Q: What does r²SCAN+rVV10 give for Ag1 Au2 Ta1 Te4 [P-42m]?
A: The crystal density is 8.10 g/cc, the E<sub>hull</sub> (compound itself excluded from the hull) is 15 meV/atom and the energy of cohesion is 3.84 eV/atom.

Task: estimate the r2SCAN meta-GGA result for Hf3 O12 Te2 [Ia-3d].
Answer: E<sub>form</sub> -2.32 eV/atom

Q: What does an estimate of Ce³⁺'s light (r²SCAN+U ΔSCF and a learned potential's force constants, scaled to measurement) give for Ca3 N6 Si2 Sr2 [C2/c]?
A: The estimated photon energy of 5d → 4f emission from trivalent cerium is 1.13 eV.

Task: estimate the r2SCAN meta-GGA result for RbAuO [I4/mmm].
Answer: net spin moment 0.00 μB/atom

Q: What does r2SCAN meta-GGA give for MgAl2GeP4 [I-4]?
A: The modulus of elasticity in shear is 43 GPa and the E-modulus is 110 GPa.

Task: estimate the r²SCAN+rVV10 result for GeAs2O7 [P1].
Answer: mean atomic volume 12.7 A^3/atom

Q: What does HSE06 hybrid DFT give for RbTi2O4F [Pna21]?
A: The mean atomic volume is 16.0 A^3/atom.

Task: estimate the r2SCAN meta-GGA result for CaMg2Zr3N6 [P-3m1].
Answer: E<sub>form</sub> -1.65 eV/atom